HSE06 hybrid DFT run on BaAgIn6 (No. 123) finished: calculated band gap = 0.00 eV
HSE06 hybrid DFT run on Rb2H2S (C2/c) finished: calculated band gap = 4.25 eV
DD-r2SCANH run on CdZn3S4 (R3m), at 3 GPa finished: calculated band gap = 3.36 eV [experimental value: Cd0.25Zn0.75S (alloy, P63mc): band gap 3.2 eV (film, optical absorption)]
HSE06 hybrid DFT run on ZnIn4P4Se (R3m) finished: calculated band gap = 1.34 eV
HSE06+D3(BJ) run on ZrSn2S3Se3 (P3m1), +0.5% biaxial strain in the (0001) plane finished: calculated band gap = 1.12 eV
DFT (PBEsol) run on Cs2RbRhCl6 (No. 225), strained +1.5% in shear between [110] and [001] finished: calculated band gap = 1.74 eV
HSE06 hybrid DFT run on LaAuOS (No. 67) finished: calculated band gap = 1.58 eV
HSE06 hybrid DFT run on CaO2 (No. 71), under biaxial strain of -0.75% in the (100) plane finished: calculated band gap = 4.08 eV